Simulation summary

* rhombohedral Al3LuO6 [R3]: DFT-PBE volume per atom 9.8 Å^3/atom
* rhombohedral SnCdO3: SevenNet-0 (machine-learned potential) enthalpy of formation -1.47 eV/atom
* CsKH6SnO6 [R3]: DFT-r2SCAN enthalpy of formation -1.44 eV/atom
* cubic V2Mo [Fd-3m]: DFT-PBE DOS near EF (about ±0.2 eV) 0.634 states/eV per atom, shear modulus (VRH average) 77.39 GPa, Young's modulus E in the Hill approximation 207.0 GPa, C11 320.5 GPa, C12 157.9 GPa, C44 74.90 GPa
* tetragonal CuAgS [P4/nmm], +1.2% biaxial strain in the (100) plane: DFT-PBEsol volume per atom 15.4 Å^3/atom; vs lab value: unstrained CuAgS (Pmc21): volume = 17.58 Å³/atom (13 K, diffraction)
* orthorhombic GeSiCSn [Pmm2], at 8 GPa: DFT-r2SCAN DOS near EF (about ±0.2 eV) 0.231 states/eV per atom, mean Fermi velocity ⟨vF⟩ 9.152 10⁵ m/s
* PbZn5S6 [P3m1]: DFT-PBE enthalpy of formation -0.73 eV/atom
* tetragonal NiCoFe2 [P4/mmm], +1% biaxial strain in the (100) plane, other dimensions held: DFT-PBEsol DOS near EF (about ±0.2 eV) 1.201 states/eV per atom, mean Fermi velocity ⟨vF⟩ 2.310 10⁵ m/s, near-EF spin polarization -75.82 %, largest local magnetic moment (spin contribution) 2.692 μB, strain energy 2.628 meV per atom, mean in-plane stress σ∥ (positive = tensile) 3.948 GPa
* cubic SnBaO3: DFT-PBE shear modulus (VRH average) 89.03 GPa, Young's modulus E in the Hill approximation 219.3 GPa, C11 252.3 GPa, C12 78.17 GPa, C44 90.36 GPa; vs lab value: shear modulus = 99.9 GPa (polycrystal, 95% dense, ultrasonic pulse-echo), Young's modulus = 244 GPa (cubic, ceramic)
* cubic MoPbSr2O6 [Fm-3m]: DFT-PBEsol harmonic mean of the directional hole effective masses 0.285 m_e
* tetragonal GeSi5 [I-4m2]: DFT-PBE enthalpy of formation 0.01 eV/atom
* MnFeCo6 [P4/mmm], -0.8% uniaxial strain along [110]: DFT (LDA) ⟨ε⊥⟩ 0.188 %